First-principles data

PBE+D3(BJ) predicts that LiBi8InTe14 in P2/m (-1.5% uniaxial strain along [010]) has an energy difference ΔE with respect to the unstrained lattice of 1.131 meV/atom and a uniaxial stress (tension positive) of -0.731 GPa. r2SCAN predicts that AlBAsSb in R3m has a volume per atom of 21.3 A^3/atom. PBEsol gives an isolated sheet of VSSe (in-plane ε_xx = ε_yy = +0.5%) a vacuum work function of 5.22 eV. Experiment gives ZnO (hexagonal) a band gap of 3.3 eV (4 K, direct). PBEsol gives B1 ZnO a theoretical E_g of 0.89 eV. rev-vdW-DF2 gives MoVSn2Se8 in Pm (+1.6% biaxial strain in the (001) plane) a volume per atom of 23.5 A^3/atom. Experiment gives Bi2Se3 (trigonal layered, R-3m) at ambient pressure a band gap of 0.2 eV (optical measurement). HSE06 gives Bi2Se3 in Pnma (under 3 GPa pressure) a theoretical E_g of 1.21 eV. MACE-MPA-0 (machine-learned potential) predicts that Al8As7Sb in Pm (+2.4% uniaxial strain along [010]) has an energy difference ΔE with respect to the unstrained lattice of 3.671 meV/atom and a uniaxial stress (tension positive) of 2.040 GPa. PBE predicts that Y6PbSn in P4/mmm has a N(E) within ~0.2 eV of E_F of 1.523 states/eV per atom, a G_Hill of 23.27 GPa, a modulus of elasticity (Hill average) of 60.42 GPa, a C11 of 72.37 GPa, a C12 of 38.55 GPa and a C13 of 38.60 GPa. Experimentally, TlBr (Pm-3m) has a volume of 31.52 Å³/atom (diffraction). CHGNet 0.3.0 (machine-learned potential) gives TlBr in F-43m a volume per atom of 53.6 A^3/atom. r2SCAN predicts that MgHgTe10 in C2/m has a N(E) within ~0.4 eV of E_F of 0.283 states/eV per atom. PET-OMat-S+D3(BJ) (machine-learned potential) gives CdCl2-type NiCl2 in R-3m a lowest optical phonon frequency at Γ (imaginary shown as negative) of 169.0 cm^-1. LDA+SOC gives Fe7Ru in P-6m2 (under 4 GPa pressure) a volume per atom of 9.9 A^3/atom. PBE predicts that ScIn2GaO6 in R3 (+1% uniaxial strain along [1-100]) has an effective mass of electrons of 0.28 m_e. revPBE predicts that half-Heusler TiCoSb in F-43m has a theoretical E_g of 1.05 eV. Stillinger-Weber (force field) predicts that CdZnTe2 in P-4m2 (remark: without LO-TO splitting) has a top zone-centre optical mode of 262 cm^-1. PBEsol gives CoPd3Ge2Si2 in P4mm a volume per atom of 13.9 A^3/atom. PBE predicts that Hf2CN in R-3m has a N(E) within ~0.2 eV of E_F of 0.215 states/eV per atom and an average Fermi velocity of 9.209 10⁵ m/s. When CoPt (P4/mmm) is measured, the ordered moment is 1.7 μB (for Co, on a powder). PBEsol predicts that L10 CoPt in P4/mmm (spins alternating (001) planes) has a N(E) within ~0.4 eV of E_F of 1.322 states/eV per atom, a max. atomic spin moment m_s of 1.787 μB and an energy relative to the ferromagnetically initialized state of 31.84 meV per Co atom. PBEsol predicts that TaCoAl2 in Fmmm (+1.6% uniaxial strain along [010]) has a N(E) within ~0.4 eV of E_F of 0.921 states/eV per atom, a max. atomic spin moment m_s of 1.035 μB, an energy difference ΔE with respect to the unstrained lattice of 2.412 meV/atom and a uniaxial stress (tension positive) of 3.188 GPa. PBEsol predicts that Ti3Zn in Pm-3m (on the lattice of Ti3Au) (remark: doubtful) has a total DOS at the Fermi energy of 1.043 states/eV per atom. PBEsol gives Zr2WGe6 in C222 a volume per atom of 16.6 A^3/atom. PBEsol predicts that MnPtNi2 in Pmm2 has a distance from Mn to its farthest first-shell neighbor of 2.699 Å. LDA gives LiAg7 in Fm-3m a N(E) within ~0.2 eV of E_F of 0.276 states/eV per atom, a G_Hill of 39.84 GPa, a modulus of elasticity (Hill average) of 107.6 GPa, a C11 of 147.4 GPa, a C12 of 106.3 GPa and a C44 of 61.88 GPa. PBEsol+SOC predicts that WMoS4 in P-6m2 ((0001)-plane biaxial strain: +2.4%, cell clamped out of plane) has a directionally averaged hole effective mass (harmonic mean) of 0.612 m_e. PET-OMAD-S (machine-learned potential) gives LuAlP2 in P3m1 a G_Hill of 15.53 GPa, a modulus of elasticity (Hill average) of 43.25 GPa, a C11 of 93.36 GPa, a C12 of 49.37 GPa, a C13 of 52.03 GPa and a C33 of 115.5 GPa. SevenNet-l3i5 (machine-learned potential) gives Y2NBr3 in Ibam (under 4.5 GPa pressure) a volume per atom of 23.2 A^3/atom. PBE0@PBE gives a sheet of HfSn2S5Se (-1.2% biaxial strain in its plane) a theoretical E_g of 2.09 eV. PBEsol predicts that KLaSn2O6 in I-42m ((001)-plane biaxial strain: -2.25%, cell clamped out of plane) has an effective mass of electrons of 0.34 m_e. PBEsol gives InGa6Sb7 in Imm2 (-0.75% uniaxial strain along [010]) a distance from Sb to its farthest first-shell neighbor of 2.799 Å and an average lateral strain of 0.190 %. PBE predicts that HfSiO4 in P-4m2 has a lowest optical phonon frequency at Γ (imaginary shown as negative) of -44.22 cm^-1. HSEsol predicts that In2VPO8 in Amm2 has a theoretical smallest direct gap of 4.678 eV. SevenNet-0 (machine-learned potential) gives TaNbN2 in P3m1 a lowest optical phonon frequency at Γ (imaginary shown as negative) of 66.22 cm^-1.